DFT results

## MnPt5In (P4/mmm)
DFT (r2SCAN) results
bulk elastic modulus: 178 GPa

## W2V2TaSi10 (I4/mmm)
DFT (r2SCAN) results
density: 7.76 g cm⁻³
formation energy with respect to competing phases: 46 meV/atom
E_coh per atom: 5.68 eV/atom
DOS at the Fermi level: 0.25 per eV per atom

## cubic hafnium pyrovanadate (Pa-3)
DFT (r2SCAN) results
enthalpy of formation: -2.92 eV/atom

## Zn4Rh4Ba3 (I-43m), (110) facet
the study of a molecule's splitting in DFT (r2SCAN, on a path from the gas that only a learned potential relaxed) results
remark: on (110)
kinetic barrier to dissociative adsorption of H2 gas with the r2SCAN meta-GGA: 0 eV

## MgBeSn2P4 (I-4)
hybrid DFT (HSE06) results
computed electronic band gap: 1.89 eV

## Sn6NiBa2 (Amm2)
DFT (r2SCAN) results
enthalpy of formation: -0.41 eV/atom

## Dy3Nd (P63/mmc), (20-21) facet
r2SCAN+rVV10 results
surface energy: 1.11 J m⁻²

## Cs2S2O6 (cesium dithionate) (P63mc)
DFT (r2SCAN) results
enthalpy of formation: -1.78 eV/atom

## V6CN2 (P-31m)
DFT (r2SCAN) results
average volume per atom: 10.5 Å³ per atom

## MoZnN2 (P63mc)
DFT (r2SCAN) results
enthalpy of formation: -0.42 eV/atom

## Ga5Cu3Y2 (Ibam), (120) facet
DFT (r2SCAN) results
electron work function: 4.02 eV

## Cu3Na2Ge4O12 (P-1)
DFT (r2SCAN) results
bulk elastic modulus: 64 GPa

## Rh8Ag7LiS16 (Cm)
r2SCANh results
enthalpy of formation: -0.58 eV/atom

## SnCu2SeS2 (Cmc21)
hybrid DFT (HSE06) results
computed minimum direct band gap: 0.60 eV

## Ta5Sb4 (I4/m)
DFT (r2SCAN) results
average volume per atom: 21.1 Å³ per atom
expt.: volume = 20.62 Å³/atom (293 K, diffraction)

## NiVSi (Pnma)
DFT (r2SCAN) results
density: 6.25 g cm⁻³
formation energy with respect to competing phases: -51 meV/atom
E_coh per atom: 5.28 eV/atom
DOS at the Fermi level: 0.24 per eV per atom

## Rb2PdSe2 (Immm)
r2SCAN+rVV10 results
density: 5.02 g cm⁻³
formation energy with respect to competing phases: -53 meV/atom
E_coh per atom: 3.35 eV/atom

## La2BaO4 (Pnma)
hybrid DFT (HSE06) results
computed minimum direct band gap: 4.66 eV
density: 6.36 g cm⁻³
formation energy with respect to competing phases: 3 meV/atom

## Bi2FeZr6 (P-62m), (10-10) facet, no spin
DFT (LDA) results
electron work function: 4.05 eV

## monoclinic aluminium niobate
DD-r2SCANH with spin-orbit coupling results
computed electronic band gap: 6.40 eV

## Be2GeSiP4 (I-4)
r2SCAN+rVV10 results
average volume per atom: 17.0 Å³ per atom

## CuCo4Ti3 (P4/mmm)
DFT (r2SCAN) results
bulk elastic modulus: 164 GPa

## Na2AsSe2S (C2/m), (110) facet
r2SCAN+rVV10 results
remark: the crystal distorts in a learned potential
electron affinity Eea calculated with a semilocal XC functional: 3.84 eV
IE (semilocal DFT): 5.26 eV

## Tm2GeTe (R-3m)
DFT (r2SCAN) results
average volume per atom: 26.4 Å³ per atom

## Pd7Sr3B2 (R-3m), (0001) facet
RPBE results
S adsorption energy (RPBE): -1.86 eV

## CuSrF4 (I4/mcm)
DFT (r2SCAN) results
enthalpy of formation: -3.06 eV/atom

## BiInO3 (bismuth indate) (Pna21)
G0W0@r2SCAN (with r2SCAN's spin-orbit coupling added) results
computed direct bandgap Eg,dir (G0W0 with SOC): 4.09 eV
computed G₀W₀+SOC gap difference Eg(direct) − Eg(fundamental): 0.07 eV

## AlNi2Tb2 (Immm), (011) facet, no spin
DFT (r2SCAN) results
surface energy: 1.33 J m⁻²

## GaSc3O6 (Ia-3)
hybrid DFT (HSE06) results
computed minimum direct band gap: 4.41 eV
computed energy gap including spin-orbit interaction: 4.40 eV

## MgSc3C (Pm-3m), (100) facet
DFT (LDA) results
surface energy: 1.24 J m⁻²

## Ag2Pd3Ba (P6/mmm), (21-32) facet
DFT (r2SCAN) results
electron work function: 3.78 eV

## Co5O8 (F-43m)
DFT (r2SCAN) results
magnetic moment: 0.38 μ_B/atom